{"compound": "Cd2AlNO2", "space_group": "No. 36", "method": "r²SCAN+D3(BJ)", "E_form [eV/atom]": -1.43}
{"compound": "PtGe2", "space_group": "No. 58", "system": "on the lattice of PtSi2", "method": "DFT (PBEsol)", "average DOS within approximately ±0.2 eV of the Fermi level [states/eV per atom]": 0.316, "direction-averaged ω_p [eV]": 4.324, "(ρλ)_avg over directions [10⁻¹⁶ Ω m²]": 16.25}
{"compound": "antiperovskite Y3TlC", "space_group": "No. 221", "method": "hybrid DFT (HSE06)", "calculated band-gap energy [eV]": 0.00}
{"compound": "Mo3WO12", "space_group": "No. 8", "method": "TASK", "calculated band-gap energy [eV]": 1.82}
{"compound": "Sc2Cu3RhSi4", "space_group": "No. 21", "method": "DFT (r2SCAN)", "theoretical density [g/cc]": 5.574, "mean NN distance [Å]": 2.441, "lattice parameter a [Å]": 5.426, "unit cell dimension b [Å]": 10.01, "length of lattice vector c [Å]": 5.438, "average distance from Rh to its 4 nearest neighbors [Å]": 2.346}
{"compound": "ZrZn2Ga", "space_group": "P4/mmm", "method": "DFT (r2SCAN)", "phonon-limited in-plane resistivity ρ_ab at 300 K [μΩ cm]": 12.01, "300 K lattice-scattering resistivity along c [μΩ cm]": 15.43, "e-ph coupling constant": 0.257, "mean free path of electrons at 300 K [nm]": 13.25}
{"compound": "RbY2InS4", "space_group": "P-6m2", "system": "-1% biaxial strain in the (11-20) plane", "method": "DFT (r2SCAN)", "remark": "without LO-TO splitting", "highest Γ-point phonon frequency [1/cm]": 313}
{"compound": "Pt3Ag", "space_group": "C2/m", "method": "PET-OMAD-S (machine-learned potential)", "mean atomic volume [A^3/atom]": 15.3, "measured": "Pt3Ag (Pm-3m): volume 14.83 Å³/atom (diffraction)"}